Computed values

* C4 Ge1 Sn1 Ti4 (I-4): r²SCAN volume per atom 15.4 Å³ per atom
* PbSn2Mg2Te5 (I4mm), +1% uniaxial strain along [110]: M06-SX calculated bandgap 0.90 eV
* SrCuSF (P4/nmm), -1.2% uniaxial strain along [001]: M08-SO calculated minimum direct band gap 5.402 eV, median optical excitation energy 10.58 eV [measured: unstrained SrCuSF (P4/nmm): band gap = 3.1 eV]
* Co1 Mn3 Pd2 (P4/mmm): PBEsol electronic DOS in a window of about ±0.2 eV centered on the Fermi energy 0.589 states/eV per atom, spin polarization ratio near the Fermi energy 9.56 %, maximum site-projected spin moment 3.852 Bohr magnetons, magnetocrystalline anisotropy energy (MAE, easy axis positive) 0.046 meV atom⁻¹, magnetocrystalline anisotropy constant K (K > 0 for an easy axis) 0.555 MJ/m³, μ_orb of the most magnetic element 0.008 Bohr magnetons